Formula & Space group & System & observed & Theory & Average volume per atom [Å³/atom] \\
\hline
PtTiGe₂ & Pmc2₁ & - & - & optB88-vdW & 17.2 \\
SnC9Si2 & P-4m2 & +1.2% uniaxial strain along [110] & - & PET-MAD-S 1.6 (machine-learned potential) & 8.6 \\
chalcopyrite CuBSe₂ & - & (001) biaxial strain, ε = -4.5% & - & PET-MAD-S 1.6+D3(BJ) (machine-learned potential) & 15.9 \\
epsilon-Ni₃N & - & - & - & LDA & 9.2 \\
Sn₅Ge₆C & P3m1 & - & - & MS2 & 25.9 \\
AgGaS2 & R-3m & - & AgGaS2 (I-42d): volume = 21.30 Å³/atom (diffraction) & r2SCAN & 20.4 \\
C₂₀H₁₄N₂O₈ & P1̄ & - & volume = 9.84 Å³/atom (296 K, diffraction) & optPBE-vdW & 9.8 \\
Ge5Se6 & R-3m & - & - & rev-vdW-DF2 & 22.6 \\